First-principles data

| Formula | Symmetry | System | Functional | Remark | Calculated min. direct gap [eV] | lab value |
|---|---|---|---|---|---|---|
| BaSrHf2O6 | #123 | under biaxial strain of -2% in the (001) plane | HSE06@PBE | - | 5.636 | - |
| Ba2PCl | #166 | under biaxial strain of +3% in the (10-10) plane | DFT-PBEsol | - | 1.066 | - |
| Al4PAs2Sb | #8 | - | rSCAN | - | 1.306 | - |
| ZnGeO3 (zinc metagermanate) | #161 | at the lattice parameters of ZnSnO3 | DFT (LDA) | - | 0.195 | - |
| GeHf2N4 | #160 | - | HSE06@PBE | - | 1.669 | - |
| defect chalcopyrite cadmium indium telluride | - | under uniaxial strain of -0.8% in the [001] direction | DFT-HSE06 | - | 1.582 | unstrained CdIn2Te4 (I-4): smallest direct gap = 1.25 eV |
| GaPO4 (gallium orthophosphate) | #62 | - | DFT-r2SCAN | - | 4.702 | GaPO4 (P3121): band gap = 7.1 eV |
| AlIn2GaO6 | R3 | - | r2SCANh | - | 3.562 | - |
| rock-salt silver(I) iodide | - | - | DFT-HSE06 | - | 3.731 | AgI (wurtzite, P63mc): band gap = 2.8 eV (300 K) |
| Y6InAlN8 | #12 | uniaxial [100] strain of +1.5%, laterally clamped | DFT-PBE | - | 0.868 | - |
| SrPbAsI | #25 | - | LDA (VWN) | doubtful: the gap is so narrow that the bands may be crossed or inverted | 1.036 | - |
| LaNbO4 (lanthanum orthoniobate) | #14 | - | HSE06@PBE | - | 4.029 | LaNbO4 (monoclinic fergusonite, C2/c): band gap = 4.35 eV (powder, UV-vis diffuse reflectance) |
| CaZn3Se4 | #38 | - | mBJ | - | 2.743 | - |
| O3-sodium cobalt oxide | - | under uniaxial strain of +2.4% in the [1-100] direction | vdW-DF2 | - | 0.916 | - |
| In2GaAlAs4 | #6 | - | PBE+D3(BJ) | doubtful: the gap is so narrow that the bands may be crossed or inverted | 0.022 | - |
| cubic perovskite barium titanium oxide | - | starting from the Pm-3m structure | GW (G0W0 from PBE) | - | 3.161 | band gap = 3.41 eV (thermal gap from high-temperature equilibrium conductivity (above 600 C), conductivity minimum vs PO2) |